ScNbO4 [Cmmm, no. 65] was studied in SevenNet-l3i5 (machine-learned potential), where its average volume per atom equals 12 Å³/atom. Ta5NbN6 [R3, no. 146] (at a pressure of 12 GPa) was studied in MACE-MPA-0 (machine-learned potential) (remark: doubtful: it relaxed to a cell whose proportions differ from the given one's by over 8%), where its average volume per atom equals 12 Å³/atom. Within DFT-r2SCAN, antifluorite Rb2Se (at a pressure of 4 GPa) is found to have an average volume per atom of 37 Å³/atom. In experiments on Rb2Se (Fm-3m) at ambient pressure, the volume is 42.97 Å³/atom (diffraction). rutile TiO2 [P42/mnm, no. 136] (uniaxially strained by +2% along [001]) was studied in Buckingham (force field), where its average volume per atom equals 10 Å³/atom. Experimentally, unstrained TiO2 (P42/mnm) has a volume of 10.41 Å³/atom (diffraction). Cu15Al4 [P4/mmm, no. 123] ((001) in-plane biaxial strain of +1.5%) was studied in DFT (LDA), where its average volume per atom equals 12 Å³/atom. Within DFT-PBE, Ag2ClBr [P4/mmm] is found to have an average volume per atom of 22 Å³/atom. Within PET-OMat-S (machine-learned potential), NbNiSi2 [I-4m2, no. 119] is found to have an average volume per atom of 14 Å³/atom. Within DFT (LDA), YTaO4 [P-4m2, no. 115] is found to have an average volume per atom of 11 Å³/atom. Experiment gives YTaO4 (P2/c) a volume of 12.22 Å³/atom (diffraction). orthorhombic tridymite (SiO2) [C2221, no. 20] was studied in SevenNet-l3i5+D3(BJ) (machine-learned potential), where its average volume per atom equals 15 Å³/atom. In the lab, it shows a volume of 15.08 Å³/atom (diffraction). CdHgSe2 [P-4m2] (-3% biaxial strain in the (001) plane) was studied in r2SCAN+rVV10, where its average volume per atom equals 28 Å³/atom. ordered Si0.5Ge0.5 [Pmma, no. 51] was studied in GFN1-xTB (tight binding), where its average volume per atom equals 23 Å³/atom. Within GFN1-xTB (tight binding), In3P2As [P63mc, no. 186] is found to have an average volume per atom of 27 Å³/atom. Within PET-OMat-S (machine-learned potential), ordered PtGe0.25Si0.75 [Pm, no. 6] is found to have an average volume per atom of 16 Å³/atom. Within DFT-PBE, alpha-Fe (initial structure: Fmmm) is found to have an average volume per atom of 11 Å³/atom. In experiments on it, the volume is 11.77 Å³/atom (300 K, diffraction). Within DFT-PBE, hexagonal close-packed Al ((0001) in-plane biaxial strain of -1%) is found to have an average volume per atom of 16 Å³/atom. As measured, unstrained Al (Fm-3m) has a volume of 16.60 Å³/atom (diffraction). Within DFT-PBEsol, PbGe3Se4 [Cm, no. 8] is found to have an average volume per atom of 24 Å³/atom. Within rSCAN, B1 SrSe (at a pressure of 4 GPa) is found to have an average volume per atom of 29 Å³/atom. When SrSe (Fm-3m) at ambient pressure is measured, the volume is 30.23 Å³/atom (diffraction). Within PBE+U, Ca2LuNi3O7 [Pmmm, no. 47] is found to have an average volume per atom of 12 Å³/atom. L21 Ni2MnGe (at a pressure of 3 GPa) was studied in PET-OMat-S (machine-learned potential), where its average volume per atom equals 12 Å³/atom. monoclinic WO3 [P21/c] was studied in PET-OMAD-S (machine-learned potential), where its average volume per atom equals 14 Å³/atom. When WO3 (P21/c) is measured, the volume is 13.24 Å³/atom (diffraction). Mg5SSe3Te [Imm2] was studied in PET-OMat-S (machine-learned potential), where its average volume per atom equals 28 Å³/atom. Within vdW-DF2, RuNiBi2 [P-3m1, no. 164] ((0001) in-plane biaxial strain of +0.8%) is found to have an average volume per atom of 23 Å³/atom. Ge2BiSbTe5 [Cm, no. 8] was studied in DFT-PBEsol, where its average volume per atom equals 31 Å³/atom. Within PET-OMat-S (machine-learned potential), Ge3Hf3N8 [P-6, no. 174] ((0001) in-plane biaxial strain of -1%) is found to have an average volume per atom of 15 Å³/atom. Within DFT-PBEsol, CrCuHgZn [P4mm] (at 8 GPa) is found to have an average volume per atom of 14 Å³/atom. alumotantite (AlTaO4) (uniaxially strained by +2% along [010]) was studied in DFT-PBEsol, where its average volume per atom equals 10 Å³/atom. Measurements on unstrained AlTaO4 (Pbcn) find a volume of 10.06 Å³/atom (diffraction). Ga4Al2PAs5 [Cm, no. 8] was studied in DFT-PBEsol, where its average volume per atom equals 22 Å³/atom. SnGeSi2O8 [P3, no. 143] was studied in DFT-PBEsol, where its average volume per atom equals 18 Å³/atom. Within DFT-PBEsol, NaInO2 [R-3m] is found to have an average volume per atom of 15 Å³/atom. Mo7Ag [C2/m, no. 12] ((001) in-plane biaxial strain of +1%) was studied in DFT-PBEsol, where its average volume per atom equals 16 Å³/atom. Ga3PAs2 [Imm2] was studied in DFT (LDA), where its average volume per atom equals 21 Å³/atom. zinc-blende BP was studied in DFT (LDA), where its average volume per atom equals 11 Å³/atom. Experiment gives it a volume of 11.68 Å³/atom (diffraction).